rock-salt SrS by optB86b-vdW -> lattice constant a 6.002 Å; vs measured: a = 6.02 Å (cubic)
InBr<sub>3</sub> [C2/m, no. 12] by DFT-HSE06 -> lattice constant a 6.851 Å, lattice constant b 11.866 Å, cell length c 7.620 Å, beta 107.09 deg; vs measured: a = 6.646, b = 11.641, c = 6.633 Å (diffraction, on the paper's own axes)